Calculated properties

Formula	Space group	Functional	Result	measured
V3Mn2O8	R-3, No. 148	r2SCAN+U	net magnetic moment μ 0.00 μB/atom	-
CuHBr2F	Pnma	PBEsol	density 4.19 g/cm^3; density of states at the Fermi level 0.43 per eV per atom	-
Ba2NCl	R-3m, No. 166	GW (G0W0 from r2SCAN)	calculated bandgap energy 2.18 eV	-
ScRhSi2	Cmcm	r2SCAN	volume 15.1 Å³ per atom	ScRhSi2 (Pnma): volume 15.06 Å³/atom (diffraction)